Simulation summary

- wurtzite ZnS (space group No. 186), +3% uniaxial strain along [1-100]: DFT-LDA hole mass (harmonic mean over directions) 0.464 m_e, energy relative to the unstrained cell 4.804 meV/atom, uniaxial stress, positive in tension 2.807 GPa [lab value: unstrained ZnS (P63mc): hole mass = 0.49 m_e (in the basal plane, top)]
- rhombohedral BiNbC₂ (space group No. 160): PBE+D3(BJ) hole mass (harmonic mean over directions) 0.607 m_e
- monoclinic Ga₃Al₄P₂As₅ (space group No. 8): DFT (PBEsol) hole mass (harmonic mean over directions) 0.203 m_e
- Pb3P2O8 (space group C2): DFT (PBEsol) (remark: doubtful) hole mass (harmonic mean over directions) 1.661 m_e
- Mg2LaTaO6 (space group R-3): MS2 (remark: doubtful) hole mass (harmonic mean over directions) 1.721 m_e
- Mn2Ta2O7 (space group Fd-3m), +0.8% biaxial strain in the (001) plane: DFT (PBE) (remark: not the ground state) hole mass (harmonic mean over directions) 1.939 m_e, largest spin moment on one atom 4.553 μB, energy relative to the unstrained cell 1.260 meV/atom, mean in-plane stress, positive in tension 2.276 GPa
- cubic Y₄ZnN₄O (space group No. 215): DFT (PBEsol) hole mass (harmonic mean over directions) 0.785 m_e
- tetragonal GaNbO₄ (space group No. 115): DFT-LDA hole mass (harmonic mean over directions) 1.101 m_e